DFT results

compound, space group, case, method, volume [Å³ per atom], experiment
MgYIr4, F-43m, -, r2SCAN+SOC, 17.2, -
BaMnGa2Ge, P4/mmm, -, hybrid DFT (HSE06), 20.4, -
Ag5AuZn4, C2, -, DFT (PBEsol), 15.5, -
FeGe, Pm-3m, -, MACE-MPA-0 (machine-learned potential), 11.7, FeGe (P213): volume = 12.89 Å³/atom (diffraction)
LiAg3I4, I-42m, +1% biaxial strain in the (001) plane, PBEsol+D3, 32.7, -
RuCuZn, P4/nmm, -, hybrid DFT (HSE06), 13.1, -
cubic perovskite RbTaO3, -, -, DFT (PBEsol), 13.0, RbTaO3 (C2/m): volume = 16.53 Å³/atom (diffraction)
CsRb4I4Cl, Immm, -, r2SCAN+D3(BJ)-ATM, 47.8, -